Calculated properties

r²SCAN+rVV10 predicts that Cl14Ni14RbSi14Y21 (#148) has an E_form of -1.42 eV/atom.
r2SCAN predicts that NaPO3 (P-1) has an E_form of -2.41 eV/atom. When (NaPO3)3 (Pnma) is measured, the formation enthalpy is -873 kcal/mol (298 K).
r2SCAN predicts that BCo2NiSc (#123) has an E_form of -0.34 eV/atom.
r2SCAN predicts that AlCdCe3S7 (#173) has an E_form of -1.91 eV/atom.
r²SCAN+rVV10 predicts that As2GaRh3 (#62) has an E_form of -0.62 eV/atom.
r²SCAN+rVV10 predicts that CaYO2 (P4/mmm) has an E_form of -3.16 eV/atom.
r2SCAN gives C3Mo2Zr2 (#12) an E_form of -0.62 eV/atom.
r²SCAN+U+rVV10 gives α-sodium molybdate an E_form of -2.14 eV/atom. When Na2MoO4 (Fd-3m) is measured, the formation enthalpy is -1467.7 kJ/mol.
r2SCAN gives Ir3Rh2 (#139) an E_form of -0.02 eV/atom.
PBEsol predicts that Ba23Bi15NO64Ra (#160) has an E_form of -1.77 eV/atom.
r²SCAN+rVV10 gives LuSb2Sc (#123) an E_form of -1.16 eV/atom.
r2SCAN gives AlZn (#166) an E_form of 0.02 eV/atom.
r2SCAN predicts that ordered K0.5Na0.5LaVO4 (#11) has an E_form of -2.90 eV/atom.
r2SCAN gives BaO4Pd3 (#223) an E_form of -1.16 eV/atom.
HSE06 gives F2HY (#11) an E_form of -3.07 eV/atom.
r²SCAN+rVV10 gives In3Se4 (#166) an E_form of -0.63 eV/atom.
r2SCAN predicts that Be2SiS2Br4 (Ibam) has an E_form of -1.02 eV/atom.
r2SCAN predicts that AlMgO4V (#74) has an E_form of -2.99 eV/atom.
r²SCAN+rVV10 gives CsNa2TlSiO4 (Ima2) an E_form of -2.09 eV/atom.
HSE06 predicts that Ba3Ge2Te6 (#167) has an E_form of -1.17 eV/atom.
r2SCAN predicts that Mo3Na2Te4 (#2) has an E_form of -0.54 eV/atom.
r²SCAN+rVV10 predicts that Mo2N3 (#164) has an E_form of -0.45 eV/atom.
r²SCAN+rVV10 predicts that Ga2S3 (P21) has an E_form of -0.79 eV/atom. Measurements on Ga2S3 (Cc) find a formation enthalpy of -516 kJ/mol, or -1.07 eV/atom (298 K, thermochemical tables).
r2SCAN predicts that Ca2Ga2LaO8Y (#11) has an E_form of -3.07 eV/atom.
r²SCAN+rVV10 gives wurtzite boron phosphide an E_form of -0.48 eV/atom. When BP (F-43m) is measured, the formation enthalpy is -115 kJ/mol (give or take 0.024, from β-rhombohedral boron and white phosphorus, at 298 K, by fluorine combustion calorimetry).
r²SCAN+rVV10 gives NaO4Ti5 (#166) an E_form of -2.26 eV/atom.
r2SCAN predicts that AsGa2SbSe2 (#156) has an E_form of -0.45 eV/atom.
r²SCAN+rVV10 predicts that chalcopyrite As2BeSi (#122) has an E_form of -0.30 eV/atom.
r2SCAN gives Al6CaO16Sc4 (#12) an E_form of -3.48 eV/atom.
r²SCAN+rVV10 gives InLiS5Zn3 (#5) an E_form of -1.01 eV/atom.
r2SCAN gives BiCaNaO6W (#146) an E_form of -2.27 eV/atom.
r2SCAN predicts that CdNa2Se4Si (#31) has an E_form of -0.91 eV/atom.